Calculated properties

Calculations on trigonal CaSiN2 (No. 152) with DFT (r2SCAN) yield a heat of formation of -1.4 eV/atom.
With DFT (PBEsol), we obtain for rhombohedral YPdO2 (No. 166) a volume per atom of 15 Å³/atom.
Calculations on orthorhombic EuRuGa2 (No. 63) with DFT (r2SCAN) yield a ΔE vs. competing phases of 75 meV atom⁻¹ and an electronic density of states at the Fermi level N(E_F) of 0.72 per eV per atom.
With DFT (r2SCAN), we obtain for tetragonal NaBF4 (No. 88) a volume per atom of 11 Å³/atom. In the lab, NaBF4 (Cmcm) shows a volume of 12.11 Å³/atom (diffraction).
With r²SCAN+rVV10, we obtain for trigonal Bi4SnTe7 (No. 164) a magnetic moment of 0.0 Bohr magnetons per atom.
Calculations on hexagonal Cs2KAs (No. 194) with DFT (PBE) yield a ρ of 3.42 g/cm3, a ΔE vs. competing phases of -9 meV atom⁻¹ and a cohesive energy of 1.61 eV/atom.
With DFT (r2SCAN), we obtain for Ba2Cu5P7 (P-4m2) a volume per atom of 19 Å³/atom.
With r²SCAN+U, we obtain for hexagonal Li2Ni3F8 (No. 186) a volume per atom of 11 Å³/atom.